Computed values

Calculations on SrCaHf2O6 in Imm2 with r2SCAN yield a cell volume per atom of 13.3 Å³/atom.
With r2SCAN+rVV10, we obtain for Sc3BiSb2 in C2/c a cell volume per atom of 25.7 Å³/atom.
With r2SCAN, we obtain for AgCuSc2O4 in P-6m2 a cell volume per atom of 13.2 Å³/atom.
Calculations on YbCrF6 in R-3 with r2SCAN+U yield a cell volume per atom of 14.5 Å³/atom.
With r2SCAN+rVV10, we obtain for InGaBi in I4mm a cell volume per atom of 25.3 Å³/atom.
With r2SCAN, we obtain for Hf3CuZn8 in R3m a cell volume per atom of 15.5 Å³/atom.
Calculations on BaMgAsH in P3m1 with r2SCAN yield a cell volume per atom of 22.5 Å³/atom.
Calculations on La5GaTe4 in I4/m with r2SCAN+rVV10 yield a cell volume per atom of 33.4 Å³/atom.
With r2SCAN, we obtain for Mn2Ni9In in P4/mmm a cell volume per atom of 11.7 Å³/atom.
Calculations on Rb2KPb2F7 in C2/m with r2SCAN yield a cell volume per atom of 21.4 Å³/atom.
Calculations on BaBeTh2N4 in Cmcm with r2SCAN yield a cell volume per atom of 16.6 Å³/atom.
With r2SCAN, we obtain for La11Co4Ge6 in C2/m a cell volume per atom of 26.6 Å³/atom.
Calculations on MgAu2F8 in I-4 with r2SCAN yield a cell volume per atom of 13.7 Å³/atom. Experimentally, MgAu2F8 (P21/c) has a volume of 14.02 Å³/atom (diffraction).
With r2SCAN, we obtain for NiPd4Ag2 in Cmmm a cell volume per atom of 15.2 Å³/atom.
With r2SCAN, we obtain for LiSrSnN in I4mm a cell volume per atom of 19.9 Å³/atom.
Calculations on NpBrCl4 in P-1 with r2SCAN+rVV10 yield a cell volume per atom of 30.2 Å³/atom.
With r2SCAN, we obtain for K3LiOs2O9 in P6_3/mmc a cell volume per atom of 13.5 Å³/atom.
Calculations on Tl2ZnNp3O12 in C2/m with r2SCAN yield a cell volume per atom of 17.3 Å³/atom.
With r2SCAN, we obtain for Ni3AuGa2 in P4/mmm a cell volume per atom of 12.6 Å³/atom.
Calculations on Sc3TlB in Pm-3m with r2SCAN yield a cell volume per atom of 20.4 Å³/atom. Experimentally, it has a volume of 18.47 Å³/atom (diffraction).
Calculations on FrRbAt2 in R-3m with r2SCAN+rVV10 yield a cell volume per atom of 57.5 Å³/atom.
With r2SCAN+rVV10, we obtain for NpSb3S6 in P2_1/m a cell volume per atom of 24.8 Å³/atom.
Calculations on Li3InRh2O6 in C2/m with r2SCAN yield a cell volume per atom of 9.9 Å³/atom.
Calculations on LiNpS2 in I4_1/amd with r2SCAN yield a cell volume per atom of 22.2 Å³/atom.
Calculations on LaMgFeAl2 in P4/mmm with r2SCAN yield a cell volume per atom of 20.9 Å³/atom.
Calculations on Zr5Si2Sb in I4/mcm with r2SCAN yield a cell volume per atom of 20.2 Å³/atom.
With r2SCAN, we obtain for NaNiPaSe3 in Cmcm a cell volume per atom of 23.2 Å³/atom.
Calculations on Pt3GaSi2 in P2_1/m with r2SCAN yield a cell volume per atom of 15.3 Å³/atom.
With r2SCAN, we obtain for CuAg2Zn6 in C2/c a cell volume per atom of 14.9 Å³/atom.
With r2SCAN+rVV10, we obtain for V3O6(AsO4) in P-4m2 a cell volume per atom of 12.3 Å³/atom.
Calculations on Ag in R-3m with r2SCAN yield a cell volume per atom of 17.3 Å³/atom. Experiment gives Ag (Fm-3m) a volume of 16.87 Å³/atom (diffraction).
Calculations on RhIr2 in P-3m1 with r2SCAN yield a cell volume per atom of 14.0 Å³/atom.